* BaGaGeH [P3m1], (11-20) surface, 10.8 Å film: DFT (LDA) calculated direct gap E<sub>g</sub>,dir 0.764 eV
* CuC<sub>4</sub>NH<sub>3</sub>I [P-1]: HSE06+D3 calculated direct gap E<sub>g</sub>,dir 2.037 eV [measured: optical gap = 2.28 eV (powder, diffuse reflectance)]
* ScSe2 [P-1], sheet, 1 layer: HSE06+D3 calculated direct gap E<sub>g</sub>,dir 2.970 eV
* Pt<sub>3</sub>TiTeSe<sub>7</sub> [Cm], freestanding sheet, layer number N = 1: HSE06+D3(BJ) calculated direct gap E<sub>g</sub>,dir 1.507 eV
* lanthanum dititanate(110) surface [C2/m], t<sub>film</sub> = 11.6 Å: DFT-PBEsol calculated direct gap E<sub>g</sub>,dir 4.014 eV [measured: bulk La2Ti2O7 (monoclinic perovskite, P21): band gap = 3.8 eV]
* SrAg<sub>2</sub>Te<sub>2</sub>(11-20) surface [P-3m1], t<sub>film</sub> = 13.9 Å: HISS calculated direct gap E<sub>g</sub>,dir 2.224 eV
* Hf<sub>3</sub>S<sub>2</sub>Se<sub>3</sub>Te [Cm], freestanding sheet, layer number N = 1: HSE06+D3 calculated direct gap E<sub>g</sub>,dir 1.006 eV
* HgGeSe [Pmn21], (110) surface, 6.6 Å film: HSE12 calculated direct gap E<sub>g</sub>,dir 1.516 eV